Computed values

La2ZrO5 (space group Pnma); DFT-r2SCAN; formation energy -3.74 eV per atom
CaTi3N4 (space group R-3m); DFT-r2SCAN; formation energy -1.78 eV per atom
intermetallic Ni3Pd (space group #139); DFT-r2SCAN; formation energy 0.04 eV per atom
mercury cadmium gallium oxide (Hg7CdGa16O32) (space group #215); r2SCAN+rVV10; formation energy -1.66 eV per atom
α-Si4Zr5; DFT-r2SCAN; formation energy -0.95 eV per atom [measured: formation enthalpy = -195.3 kcal/mol (298 K)]
ZnIn2SnN4 (space group Pmn21); DFT-r2SCAN; formation energy -0.09 eV per atom
CoNi (space group Pbcm); DFT-r2SCAN; formation energy 0.00 eV per atom
PrGaSi (space group P-6m2); DFT-r2SCAN; formation energy -0.78 eV per atom
AlLaO6ScY (space group #4); DFT-r2SCAN; formation energy -3.70 eV per atom
RaLaFe2O5 (space group Pmm2); DFT-r2SCAN; formation energy -2.46 eV per atom
titanium tungsten carbide (TiWC2) (space group #123); DFT-PBEsol; formation energy -0.50 eV per atom
palmierite-type Ba3Nb2O8; DFT-r2SCAN; formation energy -3.16 eV per atom
tantalum chromium germanide (Ta2Cr3Ge) (space group #166); DFT-r2SCAN; formation energy -0.13 eV per atom
cobalt nickel silicide (CoNiSi4) (space group #166); DFT-r2SCAN; formation energy -0.42 eV per atom
cadmium tin telluride (Cd7SnTe8) (space group #216); r2SCAN+rVV10; formation energy -0.42 eV per atom
intermetallic TaCo2Be (space group #123); DFT-PBEsol; formation energy -0.22 eV per atom
platinum indium telluride (Pt5InTe2) (space group #139); DFT-r2SCAN; formation energy -0.42 eV per atom
lanthanum molybdenum nitride (La2MoN3) (space group #71); DFT-r2SCAN; formation energy -1.27 eV per atom
NaMgZnAlS4 (space group I-4); DFT-r2SCAN; formation energy -1.32 eV per atom
Zr3P (space group P42/n); DFT-r2SCAN; formation energy -0.94 eV per atom
delta-MoN (space group P63mc); DFT-r2SCAN; formation energy -0.51 eV per atom [measured: MoN (phase not stated): formation enthalpy = -70 kJ/mol]
full-Heusler AlCo2Fe; DFT-r2SCAN; formation energy -0.39 eV per atom [measured: AlCo2Fe (alloy, Pm-3m): formation enthalpy = -90 kJ/mol (298 K, high-temperature direct synthesis calorimetry)]
rhombohedral barium metatitanate; DFT-r2SCAN; formation energy -3.41 eV per atom [measured: BaTiO3 (tetragonal, P4mm): formation enthalpy = -1641 kJ/mol]
titanium tantalum vanadium carbide (TiTaVC2) (space group #160); DFT-r2SCAN; formation energy -0.77 eV per atom
titanium tantalum carbide (TiTaC) (space group #164); DFT-r2SCAN; formation energy -0.71 eV per atom
B33 HfNi (space group #63); DFT-r2SCAN; formation energy -0.51 eV per atom [measured: formation enthalpy = -96.6 kJ/mol, or -0.5006 eV/atom (298 K, direct synthesis calorimetry)]
η-Hf4Ni2O; DFT-r2SCAN; formation energy -1.10 eV per atom
chalcopyrite As2BeGe; DFT-r2SCAN; formation energy -0.24 eV per atom
Ge2SiTi6 (space group #189); DFT-r2SCAN; formation energy -0.70 eV per atom
AsCd2F2SbSr2 (space group #99); r2SCAN+rVV10; formation energy -2.03 eV per atom
zinc-blende ZnS (space group F-43m); DFT-r2SCAN; formation energy -0.98 eV per atom [measured: formation enthalpy = -205.98 kJ/mol (sphalerite, 298.15 K)]
ditantalum silicide (space group #180); DFT-r2SCAN; formation energy -0.60 eV per atom [measured: Ta2Si (I4/mcm): formation enthalpy = -30.7 kcal/mol (298 K)]